Co$_{5}$FeTi$_{4}$ (P4/mmm, no. 123) by r2SCAN + SOC → spin magnetization 0.74 T
CuPd$_{4}$Fe$_{3}$ (P4/mmm, no. 123) by r2SCAN + SOC → spin magnetization 1.16 T
SnIrCoMn (F$\bar{4}$3m, no. 216) by r2SCAN + SOC → spin magnetization 1.02 T
ScCo2Sb (Fm-3m) by r2SCAN + SOC → spin magnetization 0.39 T
NiCo$_{3}$Y$_{2}$ (R$\bar{3}$m, no. 166) by r2SCAN + SOC → spin magnetization 0.39 T
C15 Co$_{2}$Lu by r2SCAN + SOC → spin magnetization 0.59 T
FeCrV$_{2}$ (P4/mmm, no. 123) by r2SCAN + SOC → spin magnetization 0.13 T
AlNiCoZr (F$\bar{4}$3m, no. 216) by r2SCAN + SOC → spin magnetization 0.41 T
LaFe10Si2 (Immm) by r2SCAN + SOC → spin magnetization 1.63 T
K$_{2}$CuC$_{2}$O$_{6}$ (Fdd2, no. 43) by r2SCAN + SOC → spin magnetization 0.08 T
PtFe$_{2}$ (Fd$\bar{3}$m, no. 227) by r2SCAN + SOC → spin magnetization 1.78 T
Sc2Fe5C4 (Fmmm) by r2SCAN + SOC → spin magnetization 0.38 T
Zn$_{8}$Co$_{4}$Mg (I4/mmm, no. 139) by r2SCAN + SOC → spin magnetization 0.36 T
CuFe$_{4}$Zr (F$\bar{4}$3m, no. 216) by r2SCAN + SOC → spin magnetization 1.29 T
CaFeAl3 (Pm-3m) by r2SCAN + SOC → spin magnetization 0.12 T
Pt$_{7}$Co (Fm$\bar{3}$m, no. 225) by r2SCAN + SOC → spin magnetization 0.40 T
Heusler GaMnCo$_{2}$ by r2SCAN + SOC → spin magnetization 1.13 T [expt.: saturation moment per atom 1 μB (L21 full Heusler, single crystal, SQUID magnetometry)]
IrRuMnNb (F$\bar{4}$3m, no. 216) by r2SCAN + SOC → spin magnetization 0.95 T
Th6Mn23-type Fe$_{23}$Y$_{6}$ by r2SCAN + SOC → spin magnetization 1.42 T [expt.: saturation moment per atom 1.57 μB (Th6Mn23 type, powder, 4.2 K, Faraday magnetometry)]
MnCr2O4 (Fd-3m) by r2SCAN + SOC → spin magnetization 0.15 T [expt.: saturation moment per atom 0.166 μB (spinel)]
Ni2FeS4 (Fd-3m) by r2SCAN + SOC → spin magnetization 0.19 T
Ni$_{5}$MnSb (P4/mmm, no. 123) by r2SCAN + SOC → spin magnetization 0.70 T
CaMnCoP2 (I-4m2) by r2SCAN + SOC → spin magnetization 0.27 T
NbGdRa$_{2}$O$_{6}$ (Fm$\bar{3}$m, no. 225) by r2SCAN + SOC → spin magnetization 0.51 T
Zn$_{4}$VHf (F$\bar{4}$3m, no. 216) by r2SCAN + SOC → spin magnetization 0.36 T
Rb$_{2}$VO$_{8}$P$_{2}$ (P2$_{1}$2$_{1}$2$_{1}$, no. 19) by r2SCAN + SOC → spin magnetization 0.06 T
Ni$_{3}$Co$_{2}$La (Cmmm, no. 65) by r2SCAN + SOC → spin magnetization 0.59 T
FeMnZr$_{2}$ (Fm$\bar{3}$m, no. 225) by r2SCAN + SOC → spin magnetization 0.64 T
GaCoBa (P2$_{1}$/m, no. 11) by r2SCAN + SOC → spin magnetization 0.17 T
GaFe$_{2}$Si (Pm$\bar{3}$m, no. 221) by r2SCAN + SOC → spin magnetization 0.08 T
Co$_{4}$NbTi$_{5}$ (P4/mmm, no. 123) by r2SCAN + SOC → spin magnetization 0.29 T
FeMoVTa (F$\bar{4}$3m, no. 216) by r2SCAN + SOC → spin magnetization 0.14 T